Simulation summary

Calculations on CuTe2 (space group Pa-3) with PBEsol + spin-orbit coupling yield an intrinsic resistivity at 300 K of 64.0 micro-ohm cm.

With GGA-PBEsol, we obtain for C15 ZrZn2 (space group Fd-3m) an intrinsic resistivity at 300 K of 35.0 micro-ohm cm.

With r²SCAN, we obtain for trigonal Nb2C (space group P-3m1) an intrinsic resistivity at 300 K of 23.0 micro-ohm cm. As measured, Nb2C (hcp, P63/mmc) has a resistivity of 65 μΩ cm (298 K).

With PBEsol + spin-orbit coupling, we obtain for monoclinic Ni3Sn4 (space group C2/m) an intrinsic resistivity at 300 K of 13.0 micro-ohm cm. In the lab, Ni3Sn4 (C2/m) shows a resistivity of 28.5 μΩ cm (polycrystal, 295 K, van der Pauw).

With GGA-PBEsol, we obtain for cubic NpB12 (space group Fm-3m) an intrinsic resistivity at 300 K of 11.0 micro-ohm cm.

Calculations on tetragonal SrRu2As2 (space group I4/mmm) with r²SCAN yield an intrinsic resistivity at 300 K of 36.0 micro-ohm cm.

Calculations on hexagonal Sc3Mg3PdPt2 (space group P-62m) with PBEsol + spin-orbit coupling yield an intrinsic resistivity at 300 K of 120.0 micro-ohm cm.

With r²SCAN, we obtain for alpha-V3S an intrinsic resistivity at 300 K of 190.0 micro-ohm cm.

Calculations on trigonal Rh3Zn2Sn (space group P-3m1) with PBEsol + spin-orbit coupling yield an intrinsic resistivity at 300 K of 4.8 micro-ohm cm.

Calculations on orthorhombic Dy3Cu4Ge4 (space group Immm) with r²SCAN yield an intrinsic resistivity at 300 K of 21.0 micro-ohm cm.

With r²SCAN, we obtain for rhombohedral Ca3Ni7B2 (space group R-3m) an intrinsic resistivity at 300 K of 24.0 micro-ohm cm.

With r²SCAN, we obtain for hexagonal TbRhSn (space group P-62m) an intrinsic resistivity at 300 K of 68.0 micro-ohm cm.